1. Ga2O9Y4 in #14: Boltzmann equation in r2SCAN coherence fraction κC/(κP + κC) at 300 K from r2SCAN BTE calculations 32.04 %, average frequency-normalised phonon linewidth at 300 K (Boltzmann transport, r2SCAN) 3.76 %
2. BaCa2Sb2 in #164: Boltzmann equation in r2SCAN+rVV10 coherence fraction κC/(κP + κC) at 300 K from r2SCAN BTE calculations 1.24 %, max-to-min anisotropy ratio of the phonon thermal conductivity at 300 K from r²SCAN BTE calculations 1.11, κ_lat along the lowest-conductivity axis (T = 300 K, BTE, r²SCAN) 3.27 W/mK, average frequency-normalised phonon linewidth at 300 K (Boltzmann transport, r2SCAN) 1.19 %, direction-averaged lattice thermal conductivity κL at 300 K from dispersion-corrected r2SCAN 3.39 W/mK
3. Gd4AsSe3 in I4/mmm: Boltzmann equation in r2SCAN coherence fraction κC/(κP + κC) at 300 K from r2SCAN BTE calculations 0.52 %, average frequency-normalised phonon linewidth at 300 K (Boltzmann transport, r2SCAN) 1.00 %
4. BaAg2SnS4 in I222: Boltzmann equation in r2SCAN coherence fraction κC/(κP + κC) at 300 K from r2SCAN BTE calculations 18.90 %, max-to-min anisotropy ratio of the phonon thermal conductivity at 300 K from r²SCAN BTE calculations 1.52, κ_lat along the lowest-conductivity axis (T = 300 K, BTE, r²SCAN) 0.53 W/mK, average frequency-normalised phonon linewidth at 300 K (Boltzmann transport, r2SCAN) 6.98 %, lattice thermal conductivity (κxx + κyy + κzz)/3 at 300 K (r2SCAN, BTE) 0.70 W/mK, isotropically averaged lattice contribution to the thermal conductivity for a crystallite size of 20 nm at 300 K (DFT, r2SCAN) 0.415 W/mK
5. Bi2Se5Sr2 in #164: Boltzmann equation in r2SCAN+rVV10 coherence fraction κC/(κP + κC) at 300 K from r2SCAN BTE calculations 10.60 %, max-to-min anisotropy ratio of the phonon thermal conductivity at 300 K from r²SCAN BTE calculations 3.41, lattice thermal conductivity along the least conductive direction at 300 K (dispersion-corrected r2SCAN) 0.75 W/mK, mean fractional phonon linewidth ⟨Γ/ω⟩ at T = 300 K from vdW-corrected r²SCAN 2.3 %, lattice thermal conductivity (κxx + κyy + κzz)/3 at 300 K (r2SCAN, BTE) 1.96 W/mK
6. Ba2GaTe5Y in #36: Boltzmann equation in r2SCAN coherence fraction κC/(κP + κC) at 300 K from r2SCAN BTE calculations 8.65 %, max-to-min anisotropy ratio of the phonon thermal conductivity at 300 K from r²SCAN BTE calculations 4.38, κ_lat along the lowest-conductivity axis (T = 300 K, BTE, r²SCAN) 0.51 W/mK, average frequency-normalised phonon linewidth at 300 K (Boltzmann transport, r2SCAN) 1.76 %, directionally averaged lattice contribution to the thermal conductivity at 300 K (DFT, r2SCAN) 1.17 W/mK
7. AlCu2GaS2Te2 in #5: Boltzmann equation in r2SCAN coherence fraction κC/(κP + κC) at 300 K from r2SCAN BTE calculations 1.99 %, max-to-min anisotropy ratio of the phonon thermal conductivity at 300 K from r²SCAN BTE calculations 1.09, κ_lat along the lowest-conductivity axis (T = 300 K, BTE, r²SCAN) 4.90 W/mK, average frequency-normalised phonon linewidth at 300 K (Boltzmann transport, r2SCAN) 3.53 %, lattice thermal conductivity (κxx + κyy + κzz)/3 at 300 K (r2SCAN, BTE) 5.07 W/mK
8. SnTe in #62: Boltzmann equation in r2SCAN+rVV10 coherence fraction κC/(κP + κC) at 300 K from r2SCAN BTE calculations 4.00 %, r2SCAN+rVV10 anisotropy ratio (max/min) of the lattice thermal conductivity at 300 K 3.1, κ_lat along the lowest-conductivity axis (T = 300 K, BTE, r²SCAN) 0.68 W/mK, mean fractional phonon linewidth ⟨Γ/ω⟩ at T = 300 K from vdW-corrected r²SCAN 1.9 %, lattice thermal conductivity (κxx + κyy + κzz)/3 at 300 K (r2SCAN, BTE) 1.37 W/mK; vs experiment: SnTe (Fm-3m): thermal conductivity 9.1 W/(m K) (300 K)
9. K2NaInSb2 in Cmce: Boltzmann equation in r2SCAN+rVV10 coherence fraction κC/(κP + κC) at 300 K from r2SCAN BTE calculations 8.60 %, max-to-min anisotropy ratio of the phonon thermal conductivity at 300 K from r²SCAN BTE calculations 2.08, κ_lat along the lowest-conductivity axis (T = 300 K, BTE, r²SCAN) 0.89 W/mK, average frequency-normalised phonon linewidth at 300 K (Boltzmann transport, r2SCAN) 1.63 %, direction-averaged lattice thermal conductivity κL at 300 K from dispersion-corrected r2SCAN 1.5 W/mK
10. Rb2SiAs2 in Ibam: Boltzmann equation in r2SCAN coherence fraction κC/(κP + κC) at 300 K from r2SCAN BTE calculations 7.96 %, max-to-min anisotropy ratio of the phonon thermal conductivity at 300 K from r²SCAN BTE calculations 3.70, κ_lat along the lowest-conductivity axis (T = 300 K, BTE, r²SCAN) 0.67 W/mK, average frequency-normalised phonon linewidth at 300 K (Boltzmann transport, r2SCAN) 2.75 %, lattice thermal conductivity (κxx + κyy + κzz)/3 at 300 K (r2SCAN, BTE) 1.32 W/mK, isotropically averaged lattice contribution to the thermal conductivity for a crystallite size of 50 nm at 300 K (DFT, r2SCAN) 0.9 W/mK
11. B2Fe in #62: Boltzmann equation in r2SCAN coherence fraction κC/(κP + κC) at 300 K from r2SCAN BTE calculations 0.40 %, max-to-min anisotropy ratio of the phonon thermal conductivity at 300 K from r²SCAN BTE calculations 1.13, κ_lat along the lowest-conductivity axis (T = 300 K, BTE, r²SCAN) 50.54 W/mK, average frequency-normalised phonon linewidth at 300 K (Boltzmann transport, r2SCAN) 0.40 %, directionally averaged lattice contribution to the thermal conductivity at 300 K (DFT, r2SCAN) 53.05 W/mK
12. antifluorite GeMg2: Boltzmann equation in r2SCAN+rVV10 coherence fraction κC/(κP + κC) at 300 K from r2SCAN BTE calculations 2.04 %, max-to-min anisotropy ratio of the phonon thermal conductivity at 300 K from r²SCAN BTE calculations 1.00, κ_lat along the lowest-conductivity axis (T = 300 K, BTE, r²SCAN) 10.44 W/mK, average frequency-normalised phonon linewidth at 300 K (Boltzmann transport, r2SCAN) 1.12 %, lattice thermal conductivity (κxx + κyy + κzz)/3 at 300 K (r2SCAN, BTE) 10.44 W/mK; vs experiment: thermal conductivity 6.6 W/(m K) (antifluorite, lattice part)
13. GeSiTe3 in #162: Boltzmann equation in r2SCAN+rVV10 coherence fraction κC/(κP + κC) at 300 K from r2SCAN BTE calculations 5.28 %, average frequency-normalised phonon linewidth at 300 K (Boltzmann transport, r2SCAN) 2.05 %
14. B2AsP in I-42d: Boltzmann equation in r2SCAN coherence fraction κC/(κP + κC) at 300 K from r2SCAN BTE calculations 0.09 %, max-to-min anisotropy ratio of the phonon thermal conductivity at 300 K from r²SCAN BTE calculations 1.00, κ_lat along the lowest-conductivity axis (T = 300 K, BTE, r²SCAN) 262.88 W/mK, mean fractional phonon linewidth ⟨Γ/ω⟩ at T = 300 K from r²SCAN 0.1 %, directionally averaged lattice contribution to the thermal conductivity at 300 K (DFT, r2SCAN) 263.0 W/mK
15. MgSSeZn in #156: Boltzmann equation in r2SCAN coherence fraction κC/(κP + κC) at 300 K from r2SCAN BTE calculations 0.40 %, max-to-min anisotropy ratio of the phonon thermal conductivity at 300 K from r²SCAN BTE calculations 1.38, κ_lat along the lowest-conductivity axis (T = 300 K, BTE, r²SCAN) 13.62 W/mK, average frequency-normalised phonon linewidth at 300 K (Boltzmann transport, r2SCAN) 1.03 %, lattice thermal conductivity (κxx + κyy + κzz)/3 at 300 K (r2SCAN, BTE) 17.11 W/mK
16. AuOY3 in #63: Boltzmann equation in r2SCAN+rVV10 coherence fraction κC/(κP + κC) at 300 K from r2SCAN BTE calculations 5.44 %, average frequency-normalised phonon linewidth at 300 K (Boltzmann transport, r2SCAN) 2.48 %
17. BO3Rh in #167: Boltzmann equation in r2SCAN coherence fraction κC/(κP + κC) at 300 K from r2SCAN BTE calculations 1.00 %, max-to-min anisotropy ratio of the phonon thermal conductivity at 300 K from r²SCAN BTE calculations 1.13, κ_lat along the lowest-conductivity axis (T = 300 K, BTE, r²SCAN) 58.21 W/mK, average frequency-normalised phonon linewidth at 300 K (Boltzmann transport, r2SCAN) 0.60 %, directionally averaged lattice contribution to the thermal conductivity at 300 K (DFT, r2SCAN) 63.1 W/mK
18. beta-AlCaF5: Boltzmann equation in r2SCAN coherence fraction κC/(κP + κC) at 300 K from r2SCAN BTE calculations 26.95 %, max-to-min anisotropy ratio of the phonon thermal conductivity at 300 K from r²SCAN BTE calculations 1.72, κ_lat along the lowest-conductivity axis (T = 300 K, BTE, r²SCAN) 2.05 W/mK, average frequency-normalised phonon linewidth at 300 K (Boltzmann transport, r2SCAN) 3.96 %, directionally averaged lattice contribution to the thermal conductivity at 300 K (DFT, r2SCAN) 2.69 W/mK
19. ordered Ge0.125Si0.875 in #215: Boltzmann equation in r2SCAN coherence fraction κC/(κP + κC) at 300 K from r2SCAN BTE calculations 0.37 %, max-to-min anisotropy ratio of the phonon thermal conductivity at 300 K from r²SCAN BTE calculations 1.00, κ_lat along the lowest-conductivity axis (T = 300 K, BTE, r²SCAN) 68.61 W/mK, mean fractional phonon linewidth ⟨Γ/ω⟩ at T = 300 K from r²SCAN 0.3 %, lattice thermal conductivity (κxx + κyy + κzz)/3 at 300 K (r2SCAN, BTE) 68.61 W/mK
20. chalcopyrite CuGaS2: Boltzmann equation in r2SCAN coherence fraction κC/(κP + κC) at 300 K from r2SCAN BTE calculations 1.52 %, max-to-min anisotropy ratio of the phonon thermal conductivity at 300 K from r²SCAN BTE calculations 1.13, κ_lat along the lowest-conductivity axis (T = 300 K, BTE, r²SCAN) 10.66 W/mK, average frequency-normalised phonon linewidth at 300 K (Boltzmann transport, r2SCAN) 2.78 %, directionally averaged lattice contribution to the thermal conductivity at 300 K (DFT, r2SCAN) 11.11 W/mK; vs experiment: thermal conductivity 9.3 W/(m K) (295 K)
21. ordered Mg2Ge0.5Si0.5 in #166: Boltzmann equation in r2SCAN+rVV10 coherence fraction κC/(κP + κC) at 300 K from r2SCAN BTE calculations 3.12 %, max-to-min anisotropy ratio of the phonon thermal conductivity at 300 K from r²SCAN BTE calculations 1.12, κ_lat along the lowest-conductivity axis (T = 300 K, BTE, r²SCAN) 6.61 W/mK, average frequency-normalised phonon linewidth at 300 K (Boltzmann transport, r2SCAN) 1.26 %, lattice thermal conductivity (κxx + κyy + κzz)/3 at 300 K (r2SCAN, BTE) 7.13 W/mK
22. GeS2 in #72: Boltzmann equation in r2SCAN+rVV10 coherence fraction κC/(κP + κC) at 300 K from r2SCAN BTE calculations 1.53 %, max-to-min anisotropy ratio of the phonon thermal conductivity at 300 K from r²SCAN BTE calculations 22.20, κ_lat along the lowest-conductivity axis (T = 300 K, BTE, r²SCAN) 0.85 W/mK, average frequency-normalised phonon linewidth at 300 K (Boltzmann transport, r2SCAN) 2.12 %, direction-averaged lattice thermal conductivity κL at 300 K from dispersion-corrected r2SCAN 6.9 W/mK
23. MgZnS2 in P-4m2: Boltzmann equation in r2SCAN+rVV10 coherence fraction κC/(κP + κC) at 300 K from r2SCAN BTE calculations 0.54 %, max-to-min anisotropy ratio of the phonon thermal conductivity at 300 K from r²SCAN BTE calculations 1.24, κ_lat along the lowest-conductivity axis (T = 300 K, BTE, r²SCAN) 15.45 W/mK, average frequency-normalised phonon linewidth at 300 K (Boltzmann transport, r2SCAN) 1.01 %, direction-averaged lattice thermal conductivity κL at 300 K from dispersion-corrected r2SCAN 17.94 W/mK
24. Gd3O3Sb in #12: Boltzmann equation in r2SCAN coherence fraction κC/(κP + κC) at 300 K from r2SCAN BTE calculations 8.71 %, mean fractional phonon linewidth ⟨Γ/ω⟩ at T = 300 K from r²SCAN 3.1 %